HSE06 run on rhombohedral PdPtH6 (R-3, #148), +1.6% biaxial strain in the (10-10) plane, other dimensions held finished: density of states within about 0.2 eV of the Fermi level = 0.106 states/eV per atom, energy relative to the unstrained cell = 1.026 meV/atom, mean in-plane stress, positive in tension = 1.133 GPa
PBEsol run on TlRbHgTe (F-43m) finished: hole mass (harmonic mean over directions) = 0.837 m_e, elastic constant C11 = 28.21 GPa, elastic constant C12 = 18.20 GPa, elastic constant C44 = -0.15 GPa, median energy of the optical transitions = 2.527 eV
PBEsol run on tetragonal Sc4TiO4 (I4/m, #87) (remark: without LO-TO splitting) finished: highest zone-center phonon frequency = 499 cm-1
HSE06 run on orthorhombic ordered HfSi0.5Ge0.5 (Pmn21, #31) finished: calculated band gap = 0.0 eV
r2SCAN run on cubic TiPtSi (F-43m, #216), at 4 GPa finished: lattice constant a = 5.829 Å, density = 9.090 g/cm³, mean distance to the nearest neighbour = 2.524 Å, shortest distance from Pt to its first shell of neighbours = 2.524 Å, longest distance from Pt to its first shell of neighbours = 2.524 Å, change in volume = -2.094 %
optPBE-vdW run on rhombohedral HfRh3 (R-3m, #166) finished: volume = 15 Å³/atom; vs measured: HfRh3 (Pm-3m): volume = 14.96 Å³/atom (diffraction)
r2SCAN+SOC run on tetragonal LaZnGe2Si (I4mm, #107) finished: formation energy = -0.4 eV/atom
PBEsol run on monoclinic KRbMg3GeP4 (P2, #3), +2.4% uniaxial strain along [001] finished: energy relative to the unstrained cell = 1.106 meV/atom, uniaxial stress, positive in tension = 0.575 GPa
PBEsol run on rhombohedral B2PSb (R3m, #160), +1.5% uniaxial strain along [0001] finished: energy relative to the unstrained cell = 3.072 meV/atom, uniaxial stress, positive in tension = 4.492 GPa
r2SCAN run on orthorhombic ReRh2 (Cmcm, #63), -2% biaxial strain in the (010) plane finished: lattice constant a = 2.649 Å, lattice constant b = 14.40 Å, lattice constant c = 4.254 Å, density = 16.05 g/cm³, mean distance to the nearest neighbour = 2.628 Å, shortest distance from Re to its first shell of neighbours = 2.639 Å
GAM run on TiVMo2O6 (R3), +3.6% biaxial strain in the (0001) plane finished: net magnetic moment = 0.5 μB/atom
r2SCAN+D3(BJ) run on orthorhombic yttrium scandate (Imma, #74) (remark: without LO-TO splitting) finished: highest zone-center phonon frequency = 714 cm-1
PBEsol run on rhombohedral HgBe3S3Se (R3m, #160) finished: volume = 17 Å³/atom
PBEsol run on SiS2 (C2221) finished: calculated smallest direct gap = 2.591 eV
r2SCAN+rVV10 run on orthorhombic ZrIrPtNi (Pmmm, #47) finished: volume = 15 Å³/atom
HISS run on tetragonal ScPtPd2 (P4/mmm, #123), at 15 GPa finished: calculated band gap = 0.0 eV
LDA run on wurtzite cadmium sulfide (P63mc, #186), +2% uniaxial strain along [0001] finished: energy relative to the unstrained cell = 2.183 meV/atom, uniaxial stress, positive in tension = 1.462 GPa
PBEsol run on orthorhombic RbSc2Br7 (Cmmm, #65) finished: elastic Debye temperature = 212.9 K
r2SCAN+SOC run on tetragonal CaAg2As2 (I4/mmm, #139) (remark: doubtful: it includes the strain energy of another functional's geometry) finished: formation energy = -0.5 eV/atom
SevenNet-l3i5 (machine-learned potential) run on monoclinic lead chloride (P21/m, #11), +1.5% biaxial strain in the (100) plane finished: lowest optical phonon at the zone centre (negative if imaginary) = 31.88 cm⁻¹
PBEsol run on B1 yttrium nitride finished: volume = 14 Å³/atom; vs measured: volume = 14.50 Å³/atom (diffraction)
HSE06+D3(BJ) run on γ′-gallium selenide (R-3m, #166) (remark: doubtful: it includes the strain energy of another functional's geometry) finished: formation energy = -0.7 eV/atom; vs measured: GaSe (phase not stated): formation enthalpy = -161.2 kJ/mol
PBEsol+D3(BJ) run on trigonal ordered Ga0.625Al0.375P (P3m1, #156), on the lattice of Ga5Al3As8 finished: calculated band gap = 1.1 eV
LDA run on tetragonal hafnium oxide finished: volume = 11 Å³/atom; vs measured: HfO2 (P21/c): volume = 11.53 Å³/atom (diffraction)
vdW-DF-cx run on VNi5 (Cmmm) (remark: doubtful: it includes the strain energy of another functional's geometry) finished: formation energy = -0.2 eV/atom
PBEsol run on trigonal Ti6N2O (P-31m, #162) finished: volume = 12 Å³/atom
HISS+SOC run on tetragonal sodium hexafluorotantalate (P42/mcm, #132) finished: calculated smallest direct gap = 9.359 eV
r2SCAN run on triclinic ordered RuAl0.75In2.25 (P1, #1), -1.2% biaxial strain in the (001) plane finished: volume = 21 Å³/atom
r2SCAN run on orthorhombic MgZn2O3 (Imm2, #44) finished: density = 4.763 g/cm³, mean distance to the nearest neighbour = 1.966 Å, lattice constant a = 3.231 Å, lattice constant b = 9.663 Å, lattice constant c = 4.535 Å, mean distance from the O site to its 4 nearest neighbours = 1.972 Å
r2SCAN+D3(BJ) run on tetragonal BaMnAs (P4/nmm, #129) (remark: doubtful: it relaxed to a cell whose proportions differ from the given one's by over 8%) finished: density of states within about 0.2 eV of the Fermi level = 0.276 states/eV per atom, spin polarisation near the Fermi level = -62.81 %, largest spin moment on one atom = 4.186 μB
r2SCAN run on monoclinic HfTaPd10 (C2/m, #12) (remark: without LO-TO splitting) finished: highest zone-center phonon frequency = 220 cm-1
HSE06 run on tetragonal barium disulfide (I4/mcm, #140) finished: calculated band gap = 2.3 eV; vs measured: BaS2 (C2/c): band gap = 2.72 eV (nanostructure, diffuse reflectance)